Within PET-OMAD-S (machine-learned potential), Au₂CuIn in No. 139 (remark: without LO-TO splitting) is found to have a highest Γ-point phonon frequency of 161 cm^-1.
T′-lanthanum cuprate in No. 139 was studied in PBEsol+DMFT, where its long-time d-shell moment in the paramagnet (maximum over sites) equals 0.149 Bohr magnetons and its maximum equal-time d-shell moment equals 0.727 Bohr magnetons.
Within PET-OMat-S (machine-learned potential), BaEuH₂Cl₂ in No. 74 is found to have a shear sound speed (polycrystalline) of 2.044 km s⁻¹ and a Debye temperature from elastic wave velocities of 243.4 K.
Within HSE06, a sheet of GeS in P3m1 (1 layer) is found to have a computed lowest direct band-gap energy E_dir of 3.513 eV. Measurements on bulk GeS (Pnma) find a smallest direct gap of 1.7 eV (single crystal, 20 K, photoreflectance).
Within mBEEF, In replacing Si (In_Si) in BeAg₂SiS₄ in No. 82 (1/5 substitution) is found to have a computed max. energy gap near E_F of 2.716 eV and a computed electronic gap between occupied and empty levels of 0.000 eV.
Within r²SCAN, a (112̄0) slab of CrIr₂Pd in No. 166 (6.7 Å thin film) is found to have a density of states N(E) averaged over approximately E_F ± 0.2 eV of 1.101 states/eV per atom.
Within r²SCAN, Cu₄Bi₄Hf₂O₈SeS₃ in No. 38 is found to have a cell volume per atom of 14.6 A^3/atom.
Fe₃Ge in No. 223 was studied in r²SCAN, where its density of states N(E) averaged over approximately E_F ± 0.4 eV equals 0.432 states/eV per atom, its spin polarization P close to the Fermi level equals -34.92 % and its maximum atom-resolved spin moment equals 2.813 Bohr magnetons. When Fe3Ge (Pm-3m) is measured, the ordered moment is 2.2 μB (for Fe, magnetization and Mossbauer spectroscopy).
Within PBEsol, a (112̄0) slab of Zn₃S₂Te in No. 156 (7.9 Å thin film) is found to have a specific surface energy of 0.30 J m-2.
Within PBEsol, a neutral C-site vacancy (V_C) (next to 3 Hf and 3 Ta) in Hf₅Ta₂C₇ in No. 2 (28 atoms per supercell) (remark: doubtful: it relaxed to a cell whose proportions differ from the given one's by over 8%) is found to have a density of states N(E) averaged over approximately E_F ± 0.4 eV of 0.221 states/eV per atom.
Zr substituting for Ta (next to 12 Co and 4 Ta) in TiTa3Co8 in P-4m2 (1 in 6) was studied in PBEsol+DMFT, where its long-time d-shell moment in the paramagnet (maximum over sites) equals 0.287 Bohr magnetons and its maximum equal-time d-shell moment equals 1.621 Bohr magnetons.
Within HSE06, a (001) slab of manganese dioxide in No. 227 (4.0 Å thin film) (remark: not the ground state) is found to have a net magnetization of 1.00 μB/atom.
A (100) slab of Zr₅FePt₂ in No. 55 (10.7 Å thin film) was studied in N12 (remark: doubtful: it includes the strain energy of another functional's geometry), where its specific surface energy equals 1.69 J m-2.
Within LDA, RuPt₃ in No. 123 (remark: doubtful) is found to have a density of states N(E) averaged over approximately E_F ± 0.2 eV of 1.170 states/eV per atom.
A neutral vanadium-site vacancy (v_V) in VPt₆Pd in No. 123 (32-site supercell, all Δμ = 0 relative to the elemental phases) was studied in PET-OMat-S (machine-learned potential), where its E_form equals 2.59 eV.
A (101̄0) slab of Al₃PAs₂ in No. 186 (3.4 Å thin film) was studied in HSE06, where its computed E_gap equals 3.31 eV.
Within HSE06+D3, a two-dimensional crystal of sodium hexachloropalladate(IV) in No. 148 (number of layers: 3) is found to have a computed E_gap of 2.98 eV.
Fe3InSnPb in Amm2 was studied in PBEsol, where its density of states N(E) averaged over approximately E_F ± 0.4 eV equals 0.683 states/eV per atom, its spin polarization P close to the Fermi level equals -35.46 %, its Hill shear modulus equals 56.09 GPa, its Young's modulus (Voigt–Reuss–Hill average) equals 141.5 GPa, its maximum atom-resolved spin moment equals 1.975 Bohr magnetons and its mixing enthalpy with respect to P6/mmm Fe₃InSn₂ and P6/mmm Fe₃InPb₂ equals 3.435 meV/atom.
γ′-Fe₃PtN was studied in PBEsol+SOC, where its density of states N(E) averaged over approximately E_F ± 0.4 eV equals 0.917 states/eV per atom, its maximum atom-resolved spin moment equals 2.522 Bohr magnetons and its largest absolute orbital contribution to an atom's magnetic moment equals 0.133 Bohr magnetons.
Within HSE06, ordered Sn₀.₅Ge₀.₅Te in No. 26 is found to have a computed E_gap of 0.55 eV.
A (100) slab of Sr₂Fe₂OSe₂F₂ in No. 139 (6.0 Å thin film) was studied in HSEsol, where its maximum atom-resolved spin moment equals 3.344 Bohr magnetons.
Ta replacing Sr (Ta_Sr) in SrPd₂Ge₂ in No. 139 (1/5 substitution) was studied in AM05, where its density of states N(E) averaged over approximately E_F ± 0.4 eV equals 0.533 states/eV per atom.
Within r²SCAN+D3(BJ), a neutral Sb-on-Bi antisite defect (Sb_Bi) in BaZnBiSb in No. 12 (32-site supercell, all Δμ = 0 relative to the elemental phases) is found to have an E_form of -0.11 eV.
Within PET-OMat-S (machine-learned potential), a neutral Ag vacancy (next to 4 Ag and 8 Al) in Ag4Al5 in C2/m (27-atom cell, Ag-rich) is found to have an E_form of 0.69 eV.